{"compound": "hexagonal La2O3", "system": "-1% axial strain in the [0001] direction", "lab value": "unstrained La2O3 (P-3m1): band gap 5.4 eV", "method": "HSE06@PBE", "theoretical band gap [eV]": 5.74}
{"compound": "TiCuAl", "space_group": "I4mm", "method": "PBEsol", "density [g/cm³]": 5.435, "mean distance to the nearest neighbour [Å]": 2.588, "lattice constant a [Å]": 2.831, "lattice constant c [Å]": 10.55, "mean distance from the Ti site to its 14 nearest neighbours [Å]": 2.858}
{"compound": "Fe3NiB4", "space_group": "Imm2", "method": "PBEsol", "lattice constant a [Å]": 2.912, "lattice constant b [Å]": 2.912, "lattice constant c [Å]": 14.66, "density [g/cm³]": 7.197, "mean distance to the nearest neighbour [Å]": 1.947}
{"compound": "ordered Sc0.8Ga0.2N", "space_group": "R-3m", "system": "keeping the Sc4InN5 lattice", "method": "LDA", "theoretical band gap [eV]": 0.35}
{"compound": "Ti5SSe5Te4", "space_group": "P3m1", "method": "PBE+D3(BJ)", "formation energy [eV/atom]": -0.99}
{"compound": "α-quartz SiO2", "space_group": "P3221", "system": "under biaxial strain of +1.2% in the (10-10) plane", "lab value": "unstrained SiO2 (P3221): volume 12.55 Å³/atom (diffraction)", "method": "PET-MAD-S 1.6 (machine-learned potential)", "volume [Å³/atom]": 12.9}
{"compound": "NiAs-type IrSn", "system": "+3% axial strain in the [1-100] direction", "method": "PBEsol", "density of states within about 0.2 eV of the Fermi level [states/eV per atom]": 0.437, "mean Fermi velocity [10⁵ m/s]": 7.063}
{"compound": "Zr5C2N3", "space_group": "I4/mmm", "method": "PBE", "volume [Å³/atom]": 12.5}